DFT results

Crystal, Symmetry, Theory, Result, measured
CaMnF5, "C2/c, No. 15", r2SCAN, average volume per atom 14.4 Å3/atom, "CaMnF5 (P2/c): volume = 14.28 Å³/atom (293 K, diffraction)"
CsN3, "R-3m, No. 166", HSE06, calculated smallest direct gap 5.33 eV, -
orthorhombic Na2CrO4, -, PBE, net spin moment 0.00 μB/atom, -
Rh3Se8, "R-3, No. 148", r2SCAN, net spin moment 0.00 μB/atom, -
Rb2AuTaS4, C2, r²SCAN+rVV10, ΔHf -1.15 eV atom⁻¹, -
TiBeB, "Pnma, No. 62", PBE, bulk modulus B 180 GPa, -
Hg3Te2S, "C2, No. 5", r²SCAN+rVV10, D_calc 8.50 g/cc; ΔE vs. competing phases 25 meV atom⁻¹; cohesive energy per atom 1.88 eV atom⁻¹, -
Mg2Cd3Pb4, I4/mmm, r2SCAN, calculated VBM–CBM gap 0.00 eV, -